We ran HSE06 on a (0001) slab of Au (R-3m, no. 166) (7.1 Å film) (remark: doubtful: it includes the strain energy of another functional's geometry) and found that its specific surface energy is 0.80 J/m2. When Au (Fm-3m) is measured, the mean surface energy is 1.41 J/m² (near melting point).
When the (11-20) surface of B4PAsSb2 (R3m) (8.7 Å film) is calculated with LDA, the electron affinity is 4.85 eV.
When a Cu-for-Zn substitution (Cu_Zn) (6-fold site) in SrZn5 (P6/mmm, no. 191) (1 in 30) is calculated with r²SCAN+SOC (remark: doubtful: it includes the strain energy of another functional's geometry), the energy of substitution is 0.18 eV.
We ran LDA on a Cr-for-W substitution (Cr_W) in WZn6 (Fm-3m, no. 225) (1 in 4) and found that its spin polarisation near the Fermi level is -34.42 % and its maximum local spin moment is 1.565 μ_B.
We ran HSE06 on zircon O4ScV and found that its calculated largest energy gap near the Fermi level is 4.170 eV and its calculated HOMO-LUMO energy gap ΔEHL is 4.170 eV. In experiments on it, the optical gap is 3.49 eV (77 K, lowest band of the luminescence excitation spectrum).
We ran rev-vdW-DF2 on I4SSeSr4 (C2/m, no. 12) and found that its incompressibility is 19 GPa.
When V substituting for Ta in Mn2Ta2O7 (C2/m) (1 in 6) is calculated with MGGAC (remark: not the ground state), the total spin magnetic moment of the cell is 30 μ_B and the maximum local spin moment is 4.557 μ_B.
We ran optB88-vdW on the (110) surface of Ir4Rh (I4/m) (12.8 Å film) (remark: doubtful: it includes the strain energy of another functional's geometry) and found that its specific surface energy is 3.37 J/m2.
When a (11-20) slab of As2CaCu2Sr (P-3m1, no. 164) (8.3 Å film) is calculated with r²SCAN, the calculated bandgap energy is 0.79 eV.
When Cu5PtZn6 (Immm, no. 71) is calculated with PBEsol, the a is 3.810 Å, the unit-cell edge length b is 6.944 Å and the length of lattice vector c is 11.47 Å.
We ran r²SCAN+SOC on neutral interstitial B (B_i) in BBa2Pd6Sb (C2/m, no. 12) (30-atom cell) (remark: doubtful: the average over energy may be far from the value at the Fermi level itself, and can even change the other way) and found that its density of states N(E) averaged over approximately EF ± 0.4 eV is 0.450 states/eV per atom.
When BeI3Rb (C2/m, no. 12) is calculated with PET-OMAD-S (machine-learned potential), the polycrystalline shear modulus in the Voigt-Reuss-Hill approximation is 4.53 GPa, the VRH Young's modulus is 11.61 GPa, the Poisson's ratio (Voigt–Reuss–Hill average) is 0.282, the longitudinal acoustic velocity (polycrystalline average) is 1.883 km s⁻¹, the transverse sound velocity vt of the polycrystalline aggregate is 1.037 km s⁻¹ and the elastic-constant Debye temperature TD is 102.8 K.
When a H-for-O substitution (H_O) (site 2 of 5) in Lu2O5Si (P21/c, no. 14) (1 in 20) is calculated with HSE06, the a is 9.170 Å, the unit-cell edge length b is 6.575 Å, the length of lattice vector c is 6.678 Å, the d_avg (doped site to nearest atom) is 1.503 Å and the per-atom volume change ΔV/V0 is 0.869 %.
When InNa2RhSe4 (P2/m, no. 10) is calculated with TPSS (remark: doubtful: it includes the strain energy of another functional's geometry), the enthalpy of mixing ΔH_mix from the R-3m end members NaRhSe2 and NaInSe2 is 16.01 meV atom⁻¹.
We ran HSE06 on Fe2NiPt3 (P4/mmm, no. 123) and found that its net magnetic moment μ is 1.47 μB per atom.
When Ca2N2Sr (P-3m1, no. 164) is calculated with HSE06, the a is 3.965 Å, the length of lattice vector c is 6.787 Å, the density is 3.519 g cm⁻³, the average nearest-neighbour interatomic distance is 2.477 Å and the minimum interatomic distance is 2.378 Å.